With HSE06 hybrid DFT, we obtain for monoclinic ordered GaTa0.75Nb0.25O4 (C2) a formation energy referenced to the P2/c phases of GaTaO4 and GaNbO4 of -0.155 meV atom⁻¹. Calculations on a two-dimensional crystal of orthorhombic ordered WSe0.5Te1.5 (Pmc21) (layer count 1) with r2SCAN+rVV10 (remark: doubtful) yield an electron affinity χ of 3.53 eV. With rVV10, we obtain for a sheet of SnPtS3Se (Cm) (1 layer) (remark: doubtful) an electron affinity χ of 4.99 eV. With HSE06 hybrid DFT, we obtain for a neutral O vacancy defect (site 2 of 2) in rhombohedral Mg2PbMnO6 (R3) (supercell size: 40 atoms) a calculated widest DOS gap near the Fermi level E_F of 1.778 eV, a calculated highest occupied to lowest unoccupied eigenvalue gap of 1.778 eV, a cell spin magnetic moment of 12 Bohr magnetons and a max. atomic spin moment m_s of 2.778 Bohr magnetons. With r2SCAN meta-GGA, we obtain for Sn-site As in orthorhombic GeSiCSn (I212121) (1 out of 8) a unit-cell edge length a of 5.127 Å, a unit-cell parameter b of 5.347 Å, a lattice constant c of 10.36 Å, an average distance from the dopant site to its 2 nearest neighbors of 2.279 Å and a ΔV_atom/V_atom of -0.958 %. Calculations on the (110) face of tetragonal MnPd3Al4 (P4/mmm) (8.4 Å slab) with HSE06 hybrid DFT yield a net magnetic moment μ of 0.45 μ_B/atom. With DFT (PBEsol), we obtain for monoclinic FeRhS4 (P21/c) a compression modulus of 170 GPa. Calculations on a neutral Co vacancy defect (6-fold site) in hexagonal Co2Al5 (P63/mmc) (in the cobalt-rich limit, using a cell of 28 atoms) with r2SCAN meta-GGA yield a defect formation enthalpy ΔH_f of 1.51 eV. Calculations on the (010) surface of In2PAs (Pmc21) (14.6 Å film) with HLE17 yield a valence band maximum below the vacuum level of 6.08 eV. Calculations on the (11-20) surface of CoPt3 (R-3m) (5.4 Å film) with DFT (PBEsol) yield a surface energy σ of 2.39 J/m^2. With r2SCAN meta-GGA, we obtain for Sr2Au4AgZn3 (C222) a DOS within ~0.4 eV of E_F of 0.365 states/eV per atom. Calculations on tetragonal VTl2F4 (I4/mmm) with PBEsol+DMFT yield a long-time d-shell moment in the paramagnet (maximum over sites) of 2.954 Bohr magnetons and a highest instantaneous on-site magnetic moment of the d electrons of 3.000 Bohr magnetons. Calculations on the (010) face of orthorhombic NbPd2 (Immm) (11.7 Å slab) with DFT-LDA (remark: doubtful: it includes the strain energy of another functional's geometry) yield a surface energy σ of 2.86 J/m^2. Calculations on Pd-site Cu (site 3 of 7) in orthorhombic Fe3Pd13 (Amm2) (1 out of 26) with DFT (PBEsol) (remark: doubtful) yield a cell spin magnetic moment of 27.52 Bohr magnetons. In experiments on bulk UO3 (P21), the band gap is 2.17 eV (experimental value quoted from Idriss). With rVV10+U, we obtain for the (10-10) surface of α-UO3 (P-3m1) (9.8 Å film) a calculated minimum direct band gap of 1.765 eV. Calculations on the (101) face of tetragonal nickel selenide (P42/mnm) (9.3 Å slab) with DFT (PBEsol) yield a surface energy σ of 0.64 J/m^2. Calculations on C-site Cl (site 3 of 8) in 24R-silicon carbide (3.12% Cl substitution) with r2SCAN meta-GGA (remark: doubtful: the cell, or its vacuum, may be too small for this result) yield an average distance from the dopant site to its 4 nearest neighbors of 2.372 Å. With rev-vdW-DF2, we obtain for monoclinic ordered Si0.25Ge0.75S (C2) a formation energy from the elements of -0.33 eV/atom. Calculations on the (001) surface of BiF2Cl (Cmcm) (10.8 Å film) with HSE06 hybrid DFT yield an average nearest-neighbor distance of 2.424 Å, a film thickness measured between the outermost atomic centers of 9.780 Å and a closest atom–atom distance of 2.299 Å. With r2SCAN+D3(BJ)-ATM, we obtain for Zr-site Sn in tetragonal zirconium monosulfide (I41md) (1 out of 18) a substitutional energy of 4.23 eV. With TASK, we obtain for cubic Rh2CuAl (Fm-3m) a DOS within ~0.2 eV of E_F of 0.840 states/eV per atom and an average v_F of 4.141 10⁵ m/s. Calculations on the (10-10) face of trigonal TaMoFe4 (P-3m1) (4.0 Å slab) with HSE06 hybrid DFT yield a calculated VBM–CBM gap of 0.00 eV. Calculations on a (110)-oriented slab of HfZr2Ag (with a thickness of about 9 Å) with HSE06 hybrid DFT yield a work function Φ of 3.91 eV. With HSE06 hybrid DFT, we obtain for triclinic Y6Mn2Al2PS13 (P1) (remark: not the ground state) a max. atomic spin moment m_s of 4.360 Bohr magnetons. Calculations on a neutral S vacancy defect (site 1 of 3) in monoclinic TiSn3S6Se2 (C2) (supercell size: 24 atoms) with HSE06 hybrid DFT yield a calculated widest DOS gap near the Fermi level E_F of 0.707 eV and a calculated highest occupied to lowest unoccupied eigenvalue gap of 0.707 eV. With optB88-vdW, we obtain for the (001) face of orthorhombic ordered LaHf0.5Zr0.5Pt (Ibam) (7.0 Å slab) a calculated VBM–CBM gap of 0.00 eV. Calculations on Ga-site Al (5-fold site) in tetragonal Ca2Ir4ZnGa3 (P-4m2) (16.7% Al substitution) with r2SCAN meta-GGA yield a unit-cell edge length a of 4.250 Å, a lattice constant c of 10.01 Å, an average distance from the dopant site to its 5 nearest neighbors of 2.446 Å and a ΔV_atom/V_atom of 0.335 %. With r2SCAN+SOC, we obtain for a neutral Si vacancy defect in orthorhombic Y2PtSi (Amm2) (24-atom supercell, referenced to the pure elements) a defect formation enthalpy ΔH_f of 1.85 eV. Calculations on a (001) film of Ba3Pd3Cu (about 15 Å thick (on the ordered crystal's own axes), with Au for the outermost Pd) with HSE06 hybrid DFT yield a DOS within ~0.2 eV of E_F of 0.548 states/eV per atom. Calculations on Ag5Al4 (I4/mmm) with DFT (PBEsol) yield a lowest optical phonon frequency at Γ (imaginary shown as negative) of 31.93 cm-1. With N12-SX, we obtain for Si substituting for In in La4InGa2 (R-3m) (1 in 4) a DOS within ~0.4 eV of E_F of 0.677 states/eV per atom. Calculations on the (010) face of orthorhombic ytterbium(II) bromide (Pnnm) (16.9 Å slab) with HSE06 hybrid DFT yield an average nearest-neighbor distance of 2.845 Å, a film thickness measured between the outermost atomic centers of 16.42 Å and a closest atom–atom distance of 2.791 Å.